First-principles data

- SnMgSr(001) in Pnma, 4.4 Å film: PBEsol+D3(BJ) theoretical bandgap energy 1.03 eV
- Cs2RuO2Cl4 in I4/mmm, (100) surface, 14.5 Å film: HISS+SOC theoretical bandgap energy 3.74 eV
- TiCo3 in I4/mmm, (100) surface, 3.6 Å film: PBEsol theoretical bandgap energy 0.00 eV
- Sr2NbN3 in C2/c, (001) surface, 12.5 Å film: TASK theoretical bandgap energy 3.01 eV
- Rh2Sn in Pnma, (110) surface, 6.7 Å film: HSE12 theoretical bandgap energy 0.00 eV
- Hf4SbAs2P(11-20) in P-6m2, 5.6 Å film: r²SCAN+rVV10 theoretical bandgap energy 0.00 eV
- niobium(V) oxide in C2/m: RS-DDH (remark: doubtful: a label or description may not fit the structure that was computed) theoretical bandgap energy 4.79 eV; vs experimental value: Nb2O5 (phase not stated): band gap 3.4 eV (n-type)
- PbSr2(001) in Pnma, 20.2 Å film: HSE06 (remark: doubtful: the gap is so narrow that the bands may be crossed or inverted) theoretical bandgap energy 0.12 eV
- TiAs2-type hafnium diantimonide(010), 11.2 Å film: r²SCAN+SOC theoretical bandgap energy 0.00 eV
- Ni3CoRh8Mo4 in Cm: r²SCAN theoretical bandgap energy 0.00 eV
- RbKBa4Bi2O10 in C2/m: HSE06 theoretical bandgap energy 3.06 eV
- TiZrHf2N4(11-20) in R-3m, 4.7 Å film: rev-vdW-DF2 theoretical bandgap energy 0.00 eV
- tin(II) sulfide(100) in I4/m, 5.5 Å film: WC theoretical bandgap energy 1.08 eV; vs experimental value: bulk SnS (alpha-SnS, orthorhombic Pnma): band gap 1.05 eV
- Ni3PdB2(110) in Fmm2, 3.7 Å film: HSE06 theoretical bandgap energy 0.00 eV
- ordered Sr1.5Ca0.5Zn(110) in P4mm, 10.9 Å film: PBEsol theoretical bandgap energy 0.00 eV
- GaFe5Ti4(101) in P4/mmm, 8.6 Å film: r²SCAN+rVV10 (remark: doubtful) theoretical bandgap energy 0.00 eV
- TaLaN2O in P21/m: r²SCAN theoretical bandgap energy 2.66 eV; vs experimental value: TaLaN2O (C2/m): band gap 1.99 eV (powder, diffuse reflectance)
- Sn2AuPdLa(010) in P21/m, 4.6 Å film: HISS+SOC theoretical bandgap energy 0.00 eV
- MnScCsBr6 in P312: optB88-vdW theoretical bandgap energy 2.14 eV
- GaFe6 in R-3m: LDA theoretical bandgap energy 0.00 eV
- ZnYPS in R-3m: r²SCAN+D3(BJ)-ATM theoretical bandgap energy 1.37 eV
- AgScSrSSe2 in Cmcm: LAK theoretical bandgap energy 1.51 eV
- HfTaNb2S8 in C2/m, sheet, 2 layers: r²SCAN+D3(BJ) theoretical bandgap energy 0.00 eV
- CoAlIr4Pt6 in Amm2: optB88-vdW (remark: not the ground state) theoretical bandgap energy 0.00 eV